First-principles data

Q: What does MS-B86bl give for GaAl2P3 (No. 119)?
A: The volume per atom is 21 Å³/atom.

Task: estimate the DFT (LDA) result for SiSSe (No. 12) (P = 2 GPa) (remark: doubtful: it relaxed to a cell whose proportions differ from the given one's by over 8%).
Answer: volume per atom 22 Å³/atom

Q: What does r2SCAN+D3(BJ)+SOC give for 1T-HfSe2 (P-3m1)?
A: The volume per atom is 25 Å³/atom.

Q: What does HSE12s give for AuGaO2 (No. 194)?
A: The volume per atom is 12 Å³/atom.

Q: What does DFT-r2SCAN give for KVCl6 (No. 216)?
A: The volume per atom is 28 Å³/atom.

In the lab, unstrained NiSi2 (Fm-3m) shows a volume of 13.17 Å³/atom (diffraction).
Task: estimate the GFN1-xTB (tight binding) result for NiSi2 (Fm-3m) (+1% biaxial strain in the (001) plane).
Answer: volume per atom 15 Å³/atom

Q: What does DFT-PBEsol give for Be2SnGeAs4 (I-4)?
A: The volume per atom is 21 Å³/atom.

Task: estimate the r2SCAN+D3(BJ)-ATM result for MgScGa2 (No. 123).
Answer: volume per atom 18 Å³/atom

Experiment gives TiFeO3 (R-3) a volume of 10.53 Å³/atom (diffraction).
Task: estimate the DFT-PBEsol result for TiFeO3 (No. 161).
Answer: volume per atom 10 Å³/atom

Q: What does r2SCAN+SOC give for ordered In0.4Al0.6As (No. 119) (P = 1 GPa)?
A: The volume per atom is 25 Å³/atom.

Task: estimate the r2SCAN+rVV10 result for Sc2ZrInO (P4/mmm).
Answer: volume per atom 18 Å³/atom

Q: What does DFT-r2SCAN give for RbIn2ClBr2 (No. 139)?
A: The volume per atom is 36 Å³/atom.